Within HSE, CdF2 (P63/mmc) is found to have a volume of 12.4 Å³ per atom. Experimentally, CdF2 (Fm-3m) has a volume of 13.03 Å³/atom (diffraction).

Within GGA-PBE, VS (P-6m2) is found to have a volume of 13.2 Å³ per atom. In experiments on VS (P63/mmc), the volume is 14.21 Å³/atom (diffraction).

WMoO6 (Pmc21) was studied in r2SCAN+rVV10, where its volume equals 12.3 Å³ per atom.

Within r2SCAN+rVV10, Gd$_{5}$CuBi$_{3}$ (P6$_{3}$/mcm) is found to have a volume of 27.2 Å³ per atom.

Within r²SCAN, W2CoB2 (Immm) (no spin) is found to have a volume of 10.2 Å³ per atom. In experiments on W2CoB2 (Immm), the volume is 10.26 Å³/atom (diffraction).

Cs2HgI4 (P21/m) was studied in r2SCAN+rVV10, where its volume equals 47.2 Å³ per atom. Measurements on Cs2HgI4 (P21) find a volume of 50.80 Å³/atom (diffraction).

Li$_{2}$PbI$_{4}$ (I4/mmm) was studied in r2SCAN+rVV10, where its volume equals 34.1 Å³ per atom.

NaCrF$_{4}$ (P$\bar{4}$2$_{1}$m) was studied in r²SCAN, where its volume equals 12.3 Å³ per atom. As measured, NaCrF4 (P21/c) has a volume of 12.66 Å³/atom (diffraction).

Y$_{2}$Ni$_{11}$Al$_{6}$ (R$\bar{3}$m) was studied in r²SCAN, where its volume equals 13.3 Å³ per atom.

Within r2SCAN+rVV10, ordered KBa$_{0.5}$Sr$_{0.5}$As (P2$_{1}$/m) is found to have a volume of 34.8 Å³ per atom.

Ca2Os9B6 (P6/mmm) was studied in GGA-PBE, where its volume equals 14.2 Å³ per atom.

PdMoF$_{7}$ (Imma) was studied in r2SCAN+U, where its volume equals 16.6 Å³ per atom.

MgReO$_{3}$ (R3c) was studied in r²SCAN, where its volume equals 10.7 Å³ per atom.

Within r²SCAN, RbMo3O6S2 (C2/m) is found to have a volume of 23.0 Å³ per atom.

Ga$_{7}$Te$_{8}$I$_{5}$ (Pm) was studied in r²SCAN, where its volume equals 51.8 Å³ per atom.

Within r2SCAN+D4, SiH2S (P21/c) is found to have a volume of 15.0 Å³ per atom.

Within GGA-PBE, NaEuAsS$_{4}$ (Ama2) is found to have a volume of 24.5 Å³ per atom. Measurements on it find a volume of 24.06 Å³/atom (100 K, diffraction).

Within GGA-PBE, Tm$_{4}$Nb$_{2}$O$_{11}$ (Cm) is found to have a volume of 12.5 Å³ per atom.

Within HSE, LiFeSe$_{2}$ (I$\bar{4}$2d) is found to have a volume of 23.4 Å³ per atom.

NaFe4S4 (Cmmm) was studied in r2SCAN+rVV10, where its volume equals 17.8 Å³ per atom.

RhSn$_{4}$ (I4/mmm) was studied in GGA-PBE, where its volume equals 25.2 Å³ per atom.

Within r2SCAN+D4, NH$_{3}$S$_{2}$O$_{2}$ (Cm) is found to have a volume of 11.7 Å³ per atom.

Na2SnS3 (C2/m) was studied in HSEsol, where its volume equals 20.7 Å³ per atom.

Within HSEsol, Li$_{5}$Te$_{2}$Cl (P3m1) is found to have a volume of 22.2 Å³ per atom.